Calculated properties

Mn3FeCo4 (space group I4/mmm) by MACE-MPA-0 (machine-learned potential) -> cell volume per atom 11.1 Å³ per atom
In2Ga3Al3As8 (space group P3m1), P3m1 order with 20% unlike pairs by GFN1-xTB (tight binding) -> cell volume per atom 23.4 Å³ per atom
silica (space group Cc, no. 9) by PBEsol -> cell volume per atom 15.5 Å³ per atom [lab value: volume 14.74 Å³/atom (diffraction)]
PbHg2Te3 (space group P-3m1, no. 164) by PBEsol -> cell volume per atom 29.0 Å³ per atom